First-principles data

crystal, symmetry, system, method, remark, result, measured
Nb2AuC, P63/mmc, -, r2SCAN meta-GGA, -, volume 15.0 Å³ per atom, -
AlCa2Si3, #44, -, DFT (PBEsol), -, longitudinal speed of sound in a polycrystal 6.798 km/s; transverse speed of sound in a polycrystal 4.058 km/s; elastic Debye temperature 488.2 K, -
AsCsF6Rb2, #146, on the lattice of CsRb2SbF6, HSE06 hybrid DFT, -, mean distance to the nearest neighbour 2.286 Å; mean distance from the As site to its 6 nearest neighbours 2.091 Å, -
Gd2S3-type O3Y2, -, -, DFT (PBEsol), without LO-TO splitting, highest zone-center phonon frequency 587 cm⁻¹, "O3Y2 (Ia-3): highest zone-centre phonon = 592 cm⁻¹ (powder, Raman)"
HgSiSr, #194, +2.4% uniaxial strain along [0001], DFT-LDA, "doubtful: the k-mesh, or the interpolation on it, may be too coarse", "uniaxial stress, positive in tension 0.999 GPa", -
SScSeY, #8, -, rMS-RPBEl, doubtful: it includes the strain energy of another functional's geometry, formation energy -1.78 eV per atom, -
FMg2N, #141, -1% biaxial strain in the (110) plane, DFT (PBEsol), -, lowest optical phonon at the zone centre (negative if imaginary) 112.3 cm⁻¹; mean lattice thermal conductivity at 300 K 15.86 W/(m K); lattice thermal conductivity across the c axis at 300 K 18.12 W/(m K); lattice thermal conductivity along the c axis at 300 K 11.35 W/(m K); mean lattice thermal conductivity at 300 K with a single isotope of each element 16.19 W/(m K), -
Ge8PbSi3, #156, at 2 GPa, DFT (PBEsol), -, lowest optical phonon at the zone centre (negative if imaginary) 27.38 cm⁻¹, -